Computed values

Experimentally, BN (P-6m2) has an optical gap of 6.04 eV (deep-UV cryogenic micro-photoluminescence of the exciton). According to PBE0@PBE, BN [P-6m2] has a calculated band gap of 6.4 eV.
At the r²SCAN level, a (001) slab of Al$_2$Ti (about 12 Å thick, with Ge for the outermost Al) shows a calculated band gap of 0.0 eV.
At the HSE06@PBE level, the (001) surface of rock-salt MgS [Fm-3m] (7.8 Å film) shows a calculated band gap of 3.8 eV.
At the GGA-PBE level, Zr2O2STe [P21] shows a calculated band gap of 1.5 eV.
At the PBEsol0 level, Bi$_2$O$_2$Se [Fmmm] shows a calculated band gap of 1.8 eV.
As measured, bulk ZrGeTe4 (Cmc21) has a band gap of 0.5 eV (photoresponse onset). According to HSE06@PBE, the (110) ZrGeTe$_4$ surface [Cmc2$_1$] (7.7 Å film) has a calculated band gap of 1.0 eV.
When GeSe (Pnma) is measured, the band gap is 1.26 eV (nanostructure, 4 layers, diffuse reflectance). According to LDA (VWN), a two-dimensional structure of alpha-GeSe (4 layers) has a calculated band gap of 0.8 eV.
According to GGA-PBE, Ta3B2 [P4/mbm] has a calculated band gap of 0.0 eV.
In experiments on bulk HfO2 (phase not stated), the band gap is 5.8 eV (approximate value). At the revPBE level, the (100) tetragonal HfO$_2$ surface (3.6 Å film) shows a calculated band gap of 4.0 eV.
According to GGA-PBEsol, the (010) surface of Fe6Co5Ni [Cmmm] (11.9 Å film) has a calculated band gap of 0.0 eV.
According to GGA-PBE, the (010) ordered Hg$_{0.25}$Zn$_{0.75}$S surface [Cm] (9.8 Å film) has a calculated band gap of 1.8 eV.
Measurements on Mg0.5Zn0.5O (alloy) find a band gap of 4.5 eV (film, metastable solid solution). At the HSE06 level, MgZnO2 [P3m1] shows a calculated band gap of 3.5 eV.
In experiments on InAs (wurtzite, P63mc), the band gap is 0.44 eV (nanostructure, 300 K, polarized photocurrent spectroscopy). At the GGA-PBE level, the (11-20) WZ InAs surface (8.7 Å film) shows a calculated band gap of 1.0 eV.
At the GGA-PBE level, ordered CdTe$_{0.5}$Se$_{0.5}$ [P-4m2] shows a calculated band gap of 0.4 eV.
At the GGA-PBE level, SnGeSi6O16 [Immm] shows a calculated band gap of 3.5 eV.
At the WC level, the (001) surface of Fe2CoPt [Cmcm] (8.1 Å film) shows a calculated band gap of 0.0 eV.